First-principles data

B2NP (Pmn2_1, #31)
functional: GW (G0W0@PBEsol)
computed minimum direct energy gap: 1.380 eV

MgRh4Zn2In (P4/mmm, #123), gold-for-magnesium substitution, 1-in-4 replacement
functional: rMS-RPBEl
electronic density of states near the Fermi level (within about 0.4 eV): 0.509 states/eV per atom

Ca6Al2O (C2/m, #12)
functional: HSE06 hybrid DFT
electronic density of states near the Fermi level (within about 0.4 eV): 0.541 states/eV per atom

LaY3Sn4 (Cm)
functional: DFT (PBEsol)
electronic density of states near the Fermi level (within about 0.4 eV): 0.624 states/eV per atom
modulus of rigidity (Hill average): 34.86 GPa
Young's modulus (Voigt–Reuss–Hill average): 89.49 GPa
max. Γ phonon freq. (computed cell): 176.4 1/cm
energy of mixing ΔE_mix (reference states: LaSn and YSn, both in space group Cmcm): 17.86 meV per atom
Poisson's ratio from the Hill-averaged bulk and shear moduli: 0.283

BaPbZr2O6 (R3, #146)
functional: HSE06 hybrid DFT
formation energy per atom: -3.0 eV atom⁻¹

Mn3FeNi12 (Cmmm, #65), neutral nickel vacancy defect (site 4 of 5), 32 atoms per supercell
functional: DFT (PBEsol)
electronic density of states near the Fermi level (within about 0.4 eV): 1.057 states/eV per atom
spin polarisation of the electronic states near the Fermi level: 5.29 %
net μ_spin per cell: 37.02 μB
largest atomic spin magnetic moment: 3.196 μB

RbKAuSb (Ama2), neutral K-on-Au antisite, 32-atom cell, from the pure elements
functional: r2SCAN meta-GGA
energy of formation: 1.0 eV

NbWMoS6 (P3m1, #156), arsenic-for-sulfur substitution (site 1 of 6), 1-in-24 replacement
functional: HSE12
electronic density of states near the Fermi level (within about 0.4 eV): 0.186 states/eV per atom

Au3In2Bi2 (001) (C2/m, #12), film 17.2 angstroms in thickness
functional: r2SCAN meta-GGA
E_vac − EF: 4.0 eV

W3B4 (Immm, #71)
functional: DFT (PBEsol)
volume: 10 Å3/atom

Mg6RhAg2 (P-3m1, #164), neutral antisite rhodium on the silver sublattice, 36-atom simulation cell, with respect to the elemental phases
functional: r2SCAN meta-GGA
energy of formation: -0.8 eV

MgFe2 (P6_3/mmc, #194)
functional: PBEsol+DMFT
max. long-lived d moment (PM state): 1.742 μB
largest instantaneous d-electron local moment: 2.319 μB

RhCo3Ni2 (P3m1, #156)
functional: r2SCAN meta-GGA
shear sound speed (polycrystalline): 3.163 km/s
θD from elastic constants: 469.0 K

high-pressure δ-V2O5
functional: HSE06 hybrid DFT
computed electronic band gap: 2.5 eV
measured: V2O5 (orthorhombic alpha-V2O5, Pmmn): optical gap = 2.47 eV (powder, UV-Vis absorption)

Ir3Cu (P4/mmm, #123), neutral antisite iridium on the copper sublattice, 32-atom host supercell, Cu-rich regime
functional: r2SCAN+SOC
energy of formation: 0.2 eV

Cs2MgBr4 (100) (I4/mmm, #139), film 5.4 angstroms in thickness
functional: HSE06 hybrid DFT
surface energy γ: 0.1 J/m²